DFT results

[GGA-PBE] (100) InAgHf₄ surface (space group C2/m), d_slab = 5.8 Å: surface energy = 2.72 J/m²
[MACE-MPA-0 (machine-learned potential)] SnAsSe₃, In incorporated on the Sn sublattice (InSn) in a sheet, site fraction 1/6: substitution energy = -1.10 eV
[GGA-PBEsol] (112̄0) Cd₃S₂Se surface (space group P3m1), d_slab = 6.4 Å: calculated band gap = 1.66 eV
[SCAN] TiW₂HfO₈ (space group P2/m): calculated band gap = 0.00 eV
[r²SCAN] (0001) Mo₂W surface (space group P3̄m1), d_slab = 10.9 Å: calculated band gap = 0.00 eV
[MACE-MPA-0 (machine-learned potential)] NbTaTi₂Sr₄O₁₂ (space group I4/mmm) (remark: doubtful: the cell and its end members may not have kept one structure): energy of mixing from Sr2TiNbO6 and Sr2TiTaO6 in the P4/mmm structure = -2.086 meV/atom
[GGA-PBEsol] MgBa₂ (space group I4/mcm): volume = 47.5 Å³ per atom
[GGA-PBEsol] NiPtCo₂Fe₂ (space group Amm2): energy of formation = -0.06 eV per atom
[DFT-LDA] PtIrO₄ (space group P3̄m1), Cl incorporated on the O sublattice (ClO) (next to 3 Pt), -1.6% equibiaxial strain parallel to (0001), Cl doping level 6.25% (remark: doubtful: it relaxed to a cell whose proportions differ from the given one's by over 8%): density of states within about 0.4 eV of the Fermi level = 0.427 states/eV per atom
[optB88-vdW] TiS2 (space group P-3m1), sheet, 3 layers: cleavage energy = 0.48 J/m²
[r²SCAN] Sc₃GaB₅Al₃N₁₂ (space group P31m) (remark: doubtful: the cell and its end members may not have kept one structure): energy of mixing from ScGa2AlN4 and ScB2AlN4 in the P3m1 structure = -4.270 meV/atom
[GGA-PBE] NiPtFe₂ (space group P2/m), Cr incorporated on the Fe sublattice (CrFe) (next to 6 Fe, 4 Ni and 2 Pt), site fraction 1/16 (remark: doubtful): lattice constant a = 4.461 Å, lattice constant b = 2.672 Å, lattice constant c = 4.523 Å, mean distance from the doped site to its 12 nearest neighbours = 2.633 Å, change in volume per atom = -0.026 %
[GGA-PBEsol] manganese distannide (MnSn₂) (space group I4/mcm): volume = 18.7 Å³ per atom [expt.: volume = 19.94 Å³/atom (157 K, diffraction)]
[GGA-PBE] Fe2O3 (space group R-3c), neutral H interstitial, 40-atom cell, Fe-rich: defect formation energy = 0.86 eV
[GGA-PBE] (112̄0) Y₃Si₂I surface (space group P3̄m1), d_slab = 6.2 Å (remark: doubtful: it includes the strain energy of another functional's geometry): surface energy = 1.22 J/m²
[PBE0@PBE] (110) rocksalt table salt surface, d_slab = 18.1 Å: calculated band gap = 6.38 eV [expt.: bulk NaCl (Fm-3m): band gap = 8.6 eV (298 K)]